Simulation summary

compound  symmetry  system  functional  remark  result  experiment
Ruddlesden-Popper-type Ca2TiO4  -  Pbca (No. 61), (001) film strained biaxially by 0%, axes of the Ruddlesden-Popper aristotype cell, a ≤ b  DFT (LDA)  not checked against measurements  cell length a 3.773 angstrom; b-axis lattice constant 3.773 angstrom; cell length c 11.668 angstrom; V_cell/Z 83.04 Å^3; average bond angle at the anions bridging octahedra 156.4 °  -
polar orthorhombic (Pca21) ZrO2 with Sr on 3.12% of the cation sites and compensating vacancies on 1.56% of the O sites  -  (001) film at -1% biaxial strain, one quasi-random Zr31SrO63 cell  DFT (r2SCAN)  not checked against measurements  a-axis lattice parameter 5.244 angstrom; b lattice parameter 5.027 angstrom; c-axis length 5.153 angstrom  -
polar orthorhombic (Pca21) ZrO2 with Ti on 9.38% of the cation sites  -  stress-free, one quasi-random Zr29Ti3O64 cell  DFT (LDA)  not checked against measurements  a-axis lattice parameter 5.198 angstrom; b lattice parameter 4.983 angstrom; c-axis length 5.008 angstrom  -
Sn5Ba3  Cmcm, #63  lattice parameters b < a < c  DFT (r2SCAN)  -  a-axis length 11.121 angstrom; b lattice parameter 9.121 angstrom; unit cell dimension c 11.233 angstrom  a = 10.995, b = 8.987, c = 11.176 Å (diffraction, on the paper's own axes)
HfO2:Sr (Pca2₁, 3.12% cation-site substitution, 1.56% of O sites vacant for charge balance)  -  (001) film, equibiaxial strain 0%, one SQS realization, cell contents Hf31SrO63  DFT (r2SCAN)  not checked against measurements  a-axis lattice parameter 5.259 angstrom; b lattice parameter 5.035 angstrom; c-axis length 5.083 angstrom  -
the 180° domain wall on (10-10) in wurtzite Zn0.750Ca0.250O  -  the zigzag inversion boundary IDB*, one random arrangement of 216 sites  r2SCAN+rVV10  -  single-domain lattice parameter a 3.376 angstrom; c (single domain) 5.180 angstrom  -
zinc-blende-type AlN alloyed with In at a cation fraction of 33.3%  -  fully relaxed Al32In16N48 supercell, one special quasi-random structure  r2SCAN+rVV10  not checked against measurements  a-axis lattice parameter 4.564 angstrom  -
Ba-substituted perovskite SrHfO3 (2 Ba on Sr sites per 8 formula units)  -  single SQS, zero stress, space group P21/m, pseudocubic axes a ≤ b ≤ c  DFT (LDA)  not checked against measurements  cell length a 4.052 angstrom; b-axis lattice constant 4.057 angstrom; cell length c 4.075 angstrom; V_cell/Z 66.98 Å^3; average bond angle at the anions bridging octahedra 159.1 °; largest absolute difference between a cell angle and 90° 0.1 °  -
w-AlN:Sc with Sc at 16.7% of cation sites  -  (0001) film, equibiaxial strain -3%, one SQS realization, cell contents Al40Sc8N48  DFT (r2SCAN)  not checked against measurements  a-axis lattice parameter 3.088 angstrom; c-axis length 5.125 angstrom  -
w-AlN:B with B at 4.17% of cation sites  -  (0001) film, equibiaxial strain -2%, one SQS realization, cell contents Al46B2N48  r2SCAN+rVV10  not checked against measurements  a-axis lattice parameter 3.021 angstrom; c-axis length 4.993 angstrom  -
Re2LaSi2  Imma, #74  cell setting with a < b < c  DFT (r2SCAN)  -  a-axis length 4.154 angstrom; b lattice parameter 4.248 angstrom; unit cell dimension c 21.010 angstrom  a = 4.116, b = 4.206, c = 20.89 Å (diffraction, on the paper's own axes)
layered hexagonal (held flat) Al0.75Sc0.25N with Zr on 12.5% of the cation sites and compensating vacancies on 4.17% of the cation sites  -  stress-free, one quasi-random Al28Sc12Zr6N48 cell  r2SCAN+rVV10  not checked against measurements  a-axis lattice parameter 3.458 angstrom; c-axis length 4.360 angstrom  -
180° domain wall on the (10-10) plane in wurtzite Al0.667Sc0.333N  -  zigzag-type IDB*, one random solid-solution snapshot, N = 216 sites  r2SCAN+rVV10  -  single-domain lattice parameter a 3.264 angstrom; c (single domain) 4.986 angstrom  -
perovskite SrHfO3 with 1 Ga substituting for Hf and 1 H interstitial per 8 formula units  -  most stable configuration found, fully relaxed, P1 symmetry, pseudocubic a ≤ b ≤ c  r2SCAN+rVV10  not checked against measurements  cell length a 4.049 angstrom; b-axis lattice constant 4.062 angstrom; cell length c 4.077 angstrom; V_cell/Z 67.04 Å^3; average bond angle at the anions bridging octahedra 158.0 °; largest absolute difference between a cell angle and 90° 0.4 °  -
wurtzite-structure AlN containing 8.33 at.% zinc and 8.33 at.% tin relative to total cations  -  fully relaxed Al40Zn4Sn4N48 supercell, one special quasi-random structure  DFT (r2SCAN)  not checked against measurements  a-axis lattice parameter 3.153 angstrom; c-axis length 5.058 angstrom  -
NbInS2  P-6m2, #187  -  RPBE  -  a-axis length 3.377 angstrom; unit cell dimension c 9.023 angstrom  -
GaN:La (33.3 cat%), layered hexagonal structure with the layers fixed flat  -  epitaxial constraint: wurtzite-phase (0001), biaxial strain +1%, single quasirandom configuration, Ga32La16N48  DFT (r2SCAN)  not checked against measurements  a-axis lattice parameter 3.479 angstrom; c-axis length 5.883 angstrom  -
anatase-type TiO2 with Ti-site co-doping by 1 Y and 1 P per 8 formula units  -  lowest in energy of the configurations sampled, Cm structure relaxed to zero stress, undistorted anatase axes a ≤ b  r2SCAN+rVV10  not checked against measurements; the anatase cell is partly reconstructed  cell length a 3.525 angstrom; b-axis lattice constant 3.771 angstrom; cell length c 10.377 angstrom; V_cell/Z 34.20 Å^3; largest absolute difference between a cell angle and 90° 7.5 °  -
w-Al0.67Sc0.33N:Lu with Lu at 8.33% of cation sites  -  fully relaxed Al28Sc16Lu4N48 supercell, one special quasi-random structure  DFT (r2SCAN)  not checked against measurements  a-axis lattice parameter 3.320 angstrom; c-axis length 5.029 angstrom  -
wurtzite-structure GaN containing 8.33 at.% calcium and 8.33 at.% titanium relative to total cations  -  fully relaxed Ga40Ca4Ti4N48 supercell, one special quasi-random structure  DFT (PBEsol)  not checked against measurements  a-axis lattice parameter 3.242 angstrom; c-axis length 5.210 angstrom  -
In2IrLi  Fm-3m, #225  -  DFT (r2SCAN)  -  a-axis length 6.480 angstrom  a = 6.464 Å (diffraction)
anatase TiO2 with 1 Sr for Ti and 2 interstitial H in 16 formula units  -  lowest arrangement found, stress-free, space group C2, the ideal anatase cell's axes a ≤ b  r2SCAN+rVV10  not checked against measurements  cell length a 3.767 angstrom; b-axis lattice constant 3.767 angstrom; cell length c 10.063 angstrom; V_cell/Z 35.71 Å^3; largest absolute difference between a cell angle and 90° 0.2 °  -
rhodium monotelluride  P63/mmc, #194  -  DFT (r2SCAN)  -  a-axis length 4.022 angstrom; unit cell dimension c 5.708 angstrom  a = 3.99 Å (NiAs type)
wurtzite-structure Al0.75Sc0.25N containing 2.08 at.% magnesium and 2.08 at.% zirconium relative to total cations  -  fully relaxed Al34Sc12ZrMgN48 supercell, one special quasi-random structure  DFT (PBEsol)  not checked against measurements  a-axis lattice parameter 3.242 angstrom; c-axis length 5.000 angstrom  -